formula  symmetry  system  functional  remark  result  experiment
Cr$_{3}$Te$_{4}$  #12  spins alternating (010) planes  optB88-vdW  -  density of states within about 0.4 eV of the Fermi level 0.530 states/eV per atom; largest spin moment on one atom 3.010 μB  Cr3Te4 (monoclinic, C2/m): ordered moment = 2.68 μB (single crystal, for Cr, 3 K, field-dependent magnetization M(H))
B2 PbSe  -  -  LDA (VWN)  doubtful  density of states within about 0.4 eV of the Fermi level 0.390 states/eV per atom  -
ZrCrMnOs  I-4m2  on the lattice of ZrMoMnOs  DFT-LDA  doubtful  density of states within about 0.4 eV of the Fermi level 1.296 states/eV per atom; spin polarisation near the Fermi level 39.24 %; largest spin moment on one atom 2.028 μB  -
NbSe2  -  sheet  DFT-LDA  -  density of states within about 0.4 eV of the Fermi level 0.526 states/eV per atom  -
MgCo6P4  P-6m2  -  SCAN  -  density of states within about 0.4 eV of the Fermi level 0.540 states/eV per atom  -
PbSiCSn  #156  -  r2SCAN meta-GGA  -  density of states within about 0.4 eV of the Fermi level 0.343 states/eV per atom  -
Ta10Ge3Si3  Fmm2  -  DFT-LDA  -  density of states within about 0.4 eV of the Fermi level 0.376 states/eV per atom  -
ordered Zr$_{0.25}$Ti$_{0.75}$S$_{2}$  #115  -  DFT-LDA  -  density of states within about 0.4 eV of the Fermi level 0.296 states/eV per atom  -